Calculated properties

Task: estimate the HSE06@PBE result for Pb2HfSnO6 in I4/m.
Answer: calculated energy band gap 3.42 eV

When Pd (phase not stated) is measured, the band gap is 0 eV (a metal, no gap).
Q: What does vdW-DF2 give for Pd in I4/mmm?
A: The calculated energy band gap is 0.00 eV.

Task: estimate the PBE+D3(BJ) result for ZrPtS2Se2 in P2/m, no. 10.
Answer: calculated energy band gap 0.37 eV

Task: estimate the GW (G0W0@PBEsol) result for β-LiAlH4 (+2% uniaxial strain along [001]).
Answer: calculated energy band gap 5.54 eV

Q: What does GW (G0W0@PBE) give for Ti2CO2 in I-4m2, no. 119 (at 3 GPa)?
A: The calculated energy band gap is 1.56 eV.

Q: What does hybrid DFT (HSE06) give for ordered In0.75Ga0.25Se0.75S0.25 in P3m1, no. 156?
A: The calculated energy band gap is 1.24 eV.

Measurements on SiSe2 (phase not stated) find a band gap of 2.4 eV.
Task: estimate the DFT (PBE) result for SiSe2 in I-42d.
Answer: calculated energy band gap 2.44 eV

Task: estimate the AM05 result for In2AlGaO6 in R3 (+2% biaxial strain in the (0001) plane, other dimensions held).
Answer: calculated energy band gap 1.79 eV

Q: What does hybrid DFT (HSE06) give for ordered W0.5Mo0.5O2 in P-6m2, no. 187 (+1% uniaxial strain along [1-100], other dimensions held)?
A: The calculated energy band gap is 0.85 eV.

Task: estimate the PBE+D3 result for Cs4SnGeBr12 in R-3m (+1.12% shear strain between [1-100] and [0001]).
Answer: calculated energy band gap 1.01 eV

Task: estimate the hybrid DFT (HSE06) result for an atomically thin sheet of SnS2 (tin sulfide).
Answer: calculated energy band gap 2.46 eV

Experiment gives C (diamond, Fd-3m) a band gap of 5.47 eV (undoped).
Q: What does PW91 give for C in R-3, no. 148?
A: The calculated energy band gap is 3.47 eV.

Experiment gives unstrained InGaO3 (β-Ga2O3 type, C2/m) a band gap of 3.3 eV (approximate).
Q: What does HSE06@PBE give for InGaO3 in R-3 (-1.2% biaxial strain in the (0001) plane)?
A: The calculated energy band gap is 3.41 eV.

Task: estimate the GLLB-SC result for Ga2AlAs3 in Imm2 (-1% biaxial strain in the (001) plane).
Answer: calculated energy band gap 1.78 eV

Q: What does RPBE give for ScInGa2O6 (scandium indium gallium oxide) in R3, no. 146 (+1.5% biaxial strain in the (0001) plane)?
A: The calculated energy band gap is 2.58 eV.

In experiments on Ga2AlN3 (alloy, P63mc), the band gap is 4.09 eV (film, photoluminescence peak).
Q: What does TASK give for Ga2AlN3 (gallium aluminum nitride) in Immm, no. 71 (-3% uniaxial strain along [100])?
A: The calculated energy band gap is 2.52 eV.

Experimentally, unstrained ZnTe (F-43m) has a band gap of 2.39 eV (2 K).
Task: estimate the HSE06@PBE result for ZnTe (zinc telluride) in P6_3mc, no. 186 (-1% biaxial strain in the (0001) plane).
Answer: calculated energy band gap 2.25 eV

Q: What does DFT (r2SCAN) give for intermetallic NiCuIn in P3m1, no. 156?
A: The calculated energy band gap is 0.00 eV.

Q: What does DFT (PBEsol) give for EuSiCO in P3m1, no. 156?
A: The calculated energy band gap is 0.00 eV.

Q: What does hybrid DFT (HSE06) give for KMgLaH6 (potassium magnesium lanthanum hydride) in P3m1, no. 156 (on the lattice of KMgYH6)?
A: The calculated energy band gap is 3.73 eV.

Task: estimate the revPBE result for ordered PbHf0.5Ti0.5O3 in P4/mmm, no. 123.
Answer: calculated energy band gap 1.68 eV

Q: What does WC give for SnGeBiSb3Te8 in Pm, no. 6?
A: The calculated energy band gap is 0.00 eV.

Task: estimate the HSE06@PBE result for LiHP2O6 in R32, no. 155.
Answer: calculated energy band gap 5.20 eV

Q: What does AM05 give for CdHgSTe in P3m1 (+2.4% uniaxial strain along [0001], other dimensions held)?
A: The calculated energy band gap is 0.00 eV.